1. Li2Si2O5 [Pbcm]: r²SCAN shear modulus of elasticity 42 GPa, E 106 GPa [measured: Li2Si2O5 (Ccc2): Young's modulus 122 GPa (polycrystal, 295 K, ultrasonic resonance); Li2Si2O5 (amorphous): shear modulus 30 GPa]